r²SCAN predicts that Li3Pd2Ga3 [R3m] has a volume of 14 Å³/atom. r²SCAN gives LiMoS2 [P-1] a volume of 15 Å³/atom. When it is measured, the volume is 15.02 Å³/atom (diffraction). r2SCAN+rVV10 gives CoIn4 [P4/mmm] a volume of 23 Å³/atom. r2SCAN+U predicts that NASICON-type V2(SO4)3 has a volume of 13 Å³/atom. r²SCAN gives ZrFe3 [P63/mmc] a volume of 14 Å³/atom. r²SCAN gives LaMoGe3 [P63/mmc] a volume of 20 Å³/atom. r2SCAN+U gives Fe2Sc4O9 [P-3c1] a volume of 11 Å³/atom. r²SCAN predicts that Sc5Pd3 [P63/mcm] has a volume of 20 Å³/atom. r2SCAN+rVV10 gives RbGdS4 [P4/nbm] a volume of 24 Å³/atom. r2SCANh gives defect chalcopyrite ZnGa2S4 a volume of 21 Å³/atom. r2SCAN+rVV10 gives Li4BeCl6 [Cc] a volume of 20 Å³/atom. HSE06+D3 predicts that SnS2 [P21/c] has a volume of 27 Å³/atom. r²SCAN predicts that Ta3W4 [I4/mmm] has a volume of 17 Å³/atom. r²SCAN predicts that SrCaGe [Pnma] has a volume of 31 Å³/atom. Experiment gives it a volume of 30.77 Å³/atom (diffraction). r²SCAN gives Fe2Co5Ge [Pbam] a volume of 11 Å³/atom. r2SCAN+rVV10 predicts that InSiS3 [P1] has a volume of 24 Å³/atom. r²SCAN predicts that cubic perovskite SrFeO3 has a volume of 11 Å³/atom. r²SCAN gives CuSbTe [Pmn21] a volume of 24 Å³/atom. r2SCAN+U gives HfV3O9 [Cc] a volume of 14 Å³/atom. r²SCAN gives Th2PbC [R-3m] a volume of 26 Å³/atom. r²SCAN predicts that Ba3W2O9 [R-3c] has a volume of 15 Å³/atom. As measured, it has a volume of 14.80 Å³/atom (diffraction). r²SCAN predicts that Sr2Ni3Si2 [Pmma] has a volume of 19 Å³/atom. r²SCAN predicts that NdCo4B [P6/mmm] has a volume of 13 Å³/atom. As measured, it has a volume of 12.84 Å³/atom (diffraction). vdW-DF3-opt2 predicts that InAsS4 [P2/m] has a volume of 21 Å³/atom.